Computed values

Na3As [P63/mmc] by MS2 => calculated bandgap energy 0.54 eV
LaSb5O12 [R-3m], +1% biaxial strain in the (0001) plane by PET-OMat-S (machine-learned potential) => strain energy per atom 2.068 meV atom⁻¹, avg. in-plane stress (+ = tension) 2.228 GPa
YScGaN3 [P3m1] by DFT (LDA) => average electron effective mass 0.35 m_0
ordered Sn0.5Si0.5C [P3m1], -1.5% biaxial strain in the (0001) plane by PBEsol0 => calculated bandgap energy 3.15 eV
La4FeRu3Si4 [I-42m] by DFT (PBE) => calculated bandgap energy 0.00 eV
AlBAs2 [R3m] by PET-MAD-S 1.6 (machine-learned potential) => atomic volume 18.2 Å³ per atom
MoSiAs [P4/nmm] by DFT (r2SCAN) => elastic stiffness coefficient c33 285.6 GPa, elastic stiffness coefficient c44 90.51 GPa, Hill-averaged Poisson ratio 0.271, polycrystalline longitudinal sound velocity 6.363 km s⁻¹, isotropic aggregate V_S 3.569 km s⁻¹, θ_D from the mean sound velocity 475.6 K
SrRuO3 [C2/m] by DFT (PBE) => atomic volume 13.1 Å³ per atom [experimental value: SrRuO3 (Pnma): volume = 12.08 Å³/atom (diffraction)]
half-Heusler LuAuSn by PW91 => D(E) averaged from about 0.2 eV below to about 0.2 eV above E_F 0.076 states/eV per atom
ordered Sc0.5Ga0.5N [R-3m] by DFT (r2SCAN) => atomic volume 10.4 Å³ per atom
vacancy-ordered double perovskite Cs2SnCl6, -3% biaxial strain in the (001) plane, other dimensions held by DFT (PBEsol) => mean NN distance 2.691 Å, smallest first-neighbour distance of tin 2.442 Å, distance from Sn to its farthest first-shell neighbor 2.454 Å
AgCu2Sn [Amm2], +1.5% biaxial strain in the (100) plane by optB88-vdW => atomic volume 16.6 Å³ per atom
Al2GaAs3 [I-4m2], +3% biaxial strain in the (110) plane by DFT (LDA) => calculated smallest valence-to-conduction band gap at the same k-point 0.932 eV
BiGaSe2Te, two-dimensional structure by revPBE => calculated bandgap energy 0.00 eV
InP [I4/mcm] by DFT (PBEsol) => minimum optical phonon frequency ω_min at the Γ point (imaginary modes negative) -155.3 1/cm
B2NAs [Cmm2], on the lattice of B2NP by DFT (LDA) => calculated bandgap energy 0.00 eV
KInF4 [I-4m2], on the lattice of KGaF4 by DFT (PBE) => mean NN distance 2.115 Å, mean In-site bond distance (CN = 4) 2.004 Å
Pb2HgF6 [I4/mmm] by SevenNet-0 (machine-learned potential) => heat of formation -1.94 eV/atom
SbFeO3 [R3m], -0.75% uniaxial strain along [0001] by DFT (r2SCAN) => atomic volume 13.0 Å³ per atom
MnFe2Co [P-6m2] by revTPSS (remark: doubtful) => D(E) averaged from about 0.2 eV below to about 0.2 eV above E_F 1.074 states/eV per atom, Fermi-surface average of v_F 2.949 10⁵ m/s, DOS spin polarization near E_F -15.77 %, largest local spin magnetic moment μ_spin 1.425 Bohr magnetons
ordered Mg0.25Cd0.25Zn0.5O [Pm], +3% shear strain between [100] and [010] by WC => calculated bandgap energy 0.74 eV
BiAsPI [P3m1], at 0.5 GPa by DFT (PBEsol) => lattice parameter along the a axis 3.822 Å, unit-cell edge length c 24.53 Å, crystallographic density D_x 7.091 g cm⁻³, mean NN distance 2.812 Å, smallest first-neighbour distance of iodine 3.148 Å, distance from I to its farthest first-shell neighbor 3.822 Å
Ge4Si [Imma], -3% biaxial strain in the (001) plane by DFT (PBEsol) => atomic volume 21.3 Å³ per atom
ZnSnN2 [R-3m] by HSE06@PBE => calculated bandgap energy 1.84 eV
InCrO3 [R3c] by DFT (PBE) => total magnetic moment per atom 0.60 μB/atom
Nb4Ir3P8 [P-4m2] by DFT (PBE) => atomic volume 15.4 Å³ per atom
CaPbHf2O6 [Amm2] by DFT (LDA) => calculated smallest valence-to-conduction band gap at the same k-point 3.279 eV
Heusler AuCuZn2 by PW91 => D(E) averaged from about 0.2 eV below to about 0.2 eV above E_F 0.247 states/eV per atom, Fermi-surface average of v_F 13.60 10⁵ m/s
ordered Sn0.25Ge0.75Te0.25Se0.75 [Pm], +2.4% biaxial strain in the (001) plane by DFT (LDA) => atomic volume 24.8 Å³ per atom
ordered NbS1.5Se0.5 [P-6m2], P3m1 order with 15% unlike pairs by PBE+D3(BJ) (remark: doubtful) => D(E) averaged from about 0.4 eV below to about 0.4 eV above E_F 0.691 states/eV per atom
Ca3AsSb [Pm-3m] by GW (G₀W₀@PBE) => calculated bandgap energy 0.97 eV
PbCd2SeTe2 [Imm2] by DFT (r2SCAN) => atomic volume 36.8 Å³ per atom